First-principles data

Crystal  Symmetry  Theory  Result  measured
Zr3Te2  I4/mmm  r2SCAN+D4, from the optical spectrum  plasma energy of the free electrons 2.96 eV  -
Cd4CsAs3  P-43m  DFT (r2SCAN)  volume 33 Å³ per atom  Cd4CsAs3 (P4/mmm): volume 27.29 Å³/atom (200 K, diffraction)
GeSi  P63mc  hybrid DFT (HSE06)  calculated band gap 1.1 eV  Si0.5Ge0.5 (alloy, amorphous): optical gap 1.45 eV (film, hydrogenated a-Si,Ge:H, about 50 at.% Ge, glow discharge, Tauc plot)
LuLiSe2  P3m1  DFT (r2SCAN)  net moment 0.0 μB per atom  -
WNa4O5  I4  DFT (r2SCAN)  density 4.76 g/cm³; energy above competing phases 26 meV/atom; cohesive energy 4.80 eV/atom  -
AlLa3Cl3  Pm-3m  DFT (r2SCAN)  phonon-limited resistivity at 300 K along the best direction in r2SCAN 30.14 μΩ cm; ratio of the highest to the lowest resistivity by direction in r2SCAN 1; phonon-limited resistivity at 77 K by Ziman's formula in r2SCAN 4.95 μΩ cm; rise of the phonon-limited resistivity with temperature at 300 K in r2SCAN 0.36 % per K; Drude lifetime of the electrons at 300 K in r2SCAN 27.2 fs; plasma energy in r2SCAN 2.44 eV  -
Ru2Ir7C  P-3m1  time-dependent r2SCAN  main peak of electron energy loss by TDDFT 33.7 eV  -
Ag3TeI  R3  r2SCAN+rVV10  volume 26 Å³ per atom  -